cubic molybdenum hexafluoride by r²SCAN+rVV10 → lattice parameter a 6.262 Å, calculated density 2.839 g cm⁻³, mean nearest-neighbour distance 1.835 Å [experiment: a = 6.221 Å (266 K, neutron diffraction), density = 2.88 g/cm³ (cubic, 278 K)]